Calculated properties

InAl2P3 (P3m1) | LDA | ρ_calc 3.349 g cm⁻³ | mean nearest-neighbour distance 2.377 Å | a 3.939 Å | cell parameter along the c axis 9.658 Å | average P-site bond length (4 nearest neighbors) 2.414 Å
LaPt5 (P6/mmm) | PBE | ρ_calc 16.23 g cm⁻³ | mean nearest-neighbour distance 2.791 Å | a 5.446 Å | cell parameter along the c axis 4.439 Å | d_avg (Pt site to first-shell neighbours) 2.721 Å [observed: a = 5.393, c = 4.388 Å (diffraction)]
Sn3Ge3N8 (R3) | PBE | ρ_calc 6.023 g cm⁻³ | mean nearest-neighbour distance 1.911 Å | a 10.19 Å | cell parameter along the c axis 6.313 Å | average Sn-site bond length (4 nearest neighbors) 2.038 Å
HfZr2TiS8 (P-42m) | PBE | ρ_calc 4.565 g cm⁻³ | mean nearest-neighbour distance 2.457 Å | a 6.270 Å | cell parameter along the c axis 6.155 Å | d_avg (S site to first-shell neighbours) 2.520 Å
Zr2CSi (R-3m) | PBEsol | ρ_calc 5.859 g cm⁻³ | mean nearest-neighbour distance 2.424 Å | a 3.306 Å | cell parameter along the c axis 19.99 Å | average Zr-site bond length (3 nearest neighbors) 2.299 Å
Ru4GeSn3 (R3) | PBEsol | ρ_calc 10.65 g cm⁻³ | mean nearest-neighbour distance 2.560 Å | a 7.232 Å | cell parameter along the c axis 8.599 Å | average Sn-site bond length (13 nearest neighbors) 2.919 Å
Sc4GaN5 (R-3m) | r2SCAN | ρ_calc 4.801 g cm⁻³ | mean nearest-neighbour distance 2.220 Å | a 3.162 Å | cell parameter along the c axis 38.29 Å | average Ga-site bond length (6 nearest neighbors) 2.173 Å
Ga3P2As (P3m1) | PBE | ρ_calc 4.401 g cm⁻³ | mean nearest-neighbour distance 2.397 Å | a 3.950 Å | cell parameter along the c axis 9.664 Å | average Ga-site bond length (4 nearest neighbors) 2.418 Å
Co3S4 (Fd-3m), -0.75% biaxial strain in the (110) plane | PBE | ρ_calc 5.096 g cm⁻³ | mean nearest-neighbour distance 2.158 Å | shortest bond length from Co to its first coordination sphere 2.120 Å | longest Co bond length in the first coordination shell 2.253 Å | perpendicular strain ε_⊥ along the (110) normal 0.755 % [observed: unstrained Co3S4 (linnaeite, spinel type, Fd-3m): density 4.8772 g/cm³ (298 K, X-ray diffraction)]
Al4AsP3 (P-43m) | PBEsol | ρ_calc 2.724 g cm⁻³ | mean nearest-neighbour distance 2.383 Å | a 5.519 Å | average P-site bond length (4 nearest neighbors) 2.377 Å
OsTeSe (Pmn2_1) | PBEsol | ρ_calc 10.73 g cm⁻³ | mean nearest-neighbour distance 2.507 Å | a 3.940 Å | lattice parameter b 6.176 Å | cell parameter along the c axis 5.049 Å | average Os-site bond length (6 nearest neighbors) 2.551 Å
BaSrGa4 (Pmmm) | PBE | ρ_calc 4.987 g cm⁻³ | mean nearest-neighbour distance 2.869 Å | a 4.406 Å | lattice parameter b 4.988 Å | cell parameter along the c axis 7.633 Å | average Sr-site bond length (12 nearest neighbors) 3.553 Å